Simulation summary

orthorhombic HfTa3Si2 (space group Fmm2, No. 42)
functional: r2SCAN+SOC
cell volume per atom: 16.5 Å^3/atom

trigonal SrPbSO6 (space group P312, No. 149)
functional: DFT-r2SCAN
static dielectric constant: 14.6

hexagonal ScHf2B6 (space group P6/mmm, No. 191)
functional: DFT-PBEsol
B0: 245 GPa

BaAg3Ge (space group I4mm)
functional: HISS
density of states N(E) averaged over approximately EF ± 0.2 eV: 0.312 states/eV per atom
Voigt–Reuss–Hill shear modulus: 20.32 GPa
E_Hill: 54.10 GPa
C11: 113.0 GPa
C12: 11.69 GPa
C13: 37.36 GPa

cubic K2NaIrF6 (space group Fm-3m, No. 225)
functional: DFT-PBEsol
remark: without LO-TO splitting
maximum zone-center phonon frequency (no LO-TO splitting): 584 cm-1

rhombohedral ordered Mg0.5Zn0.5O (space group R-3m, No. 166)
functional: mTASK
calculated direct gap Eg,dir: 4.848 eV
measured: Mg0.5Zn0.5O (alloy, P63mc): band gap 4.5 eV (film)

ZrTiSnS6 (space group Cm)
functional: r2SCAN+D3(BJ)
electron effective mass m*: 0.74 mₑ

cubic TiCo2Ge (space group Fm-3m, No. 225), +2% biaxial strain in the (110) plane, other dimensions held
functional: SCAN
density of states N(E) averaged over approximately EF ± 0.2 eV: 0.203 states/eV per atom
average electron speed at the Fermi level: 4.511 10⁵ m/s
spin polarisation of the electronic states near the Fermi level: 99.91 %
maximum spin magnetic moment on a single atom: 1.227 Bohr magnetons